DFT results

When the (101) surface of anatase (titanium dioxide) (thickness t = 14.0 Å) is calculated with DFT-LDA, the IP is 7.7 eV. Measurements on it find an ionisation energy of 8.07 eV ((101) face, photoelectron spectroscopy).

When the (110) surface of pyrite-type magnesium peroxide (thickness t = 6.8 Å) is calculated with mBEEF (remark: doubtful: it includes the strain energy of another functional's geometry), the E_surf is 1.8 J/m2.

When Se substituting for Cl (next to 2 Cd and 2 Sr) in SrPbCdO2Cl2 (Cm) (1 in 8) is calculated with HSE06 hybrid DFT, the theoretical widest band gap in the vicinity of the Fermi level is 2.647 eV, the theoretical energy gap between occupied and unoccupied states is 0.988 eV, the net spin magnetic moment per cell is 1 μ_B and the max. atomic spin moment m_s is 0.426 μ_B.

When ordered MgSe0.5Te0.5 (I-42d, No. 122) is calculated with MACE-MPA-0 (machine-learned potential), the E_form is -1.1 eV per atom.

We ran HSE06 hybrid DFT on Ni2Cu2AlIn2 (Amm2, No. 38) (remark: doubtful: it includes the strain energy of another functional's geometry) and found that its E_form is -0.2 eV per atom.

When the (001) surface of Y2Pt6Al (C2/m, No. 12) (thickness t = 6.0 Å) is calculated with r2SCAN meta-GGA, the theoretical band gap is 0.0 eV.

We ran r2SCAN meta-GGA on a neutral Nb-on-Ga antisite in Nb2Co2GaBi (I-42d) (24-atom cell, from the pure elements) and found that its energy of formation is 3.0 eV.

We ran SevenNet-l3i5 (machine-learned potential) on cobalt monogermanide (CoGe) (Pnma, No. 62) and found that its volume per atom is 13 A^3/atom.

When a neutral Pt monovacancy in pyrite-type platinum diphosphide (P-rich limit, 24-atom supercell) is calculated with DFT-LDA (remark: doubtful: it includes the strain energy of another functional's geometry), the energy of formation is 4.1 eV.

When RbClF6 (R-3, No. 148) is calculated with r2SCAN meta-GGA, the unit-cell parameter a is 7.496 Å, the c is 7.400 Å, the ρ_calc is 3.249 g/cm^3, the average nearest-neighbor distance ⟨d_NN⟩ is 1.942 Å and the mean separation ⟨d⟩ between rubidium and its 12 closest neighbors is 2.988 Å.

When a neutral Ta-on-W antisite defect (6-fold site) in TaW2MoAs6 (Cm, No. 8) (simulation box of 30 atoms) is calculated with MS-PBEl, the electronic DOS in a window of about ±0.4 eV centered on the Fermi energy is 0.413 states/eV per atom.

We ran GGA-PBEsol on In substituting for Al in BaSrPdAl (R3m) (1 in 7) and found that its electronic DOS in a window of about ±0.4 eV centered on the Fermi energy is 0.889 states/eV per atom.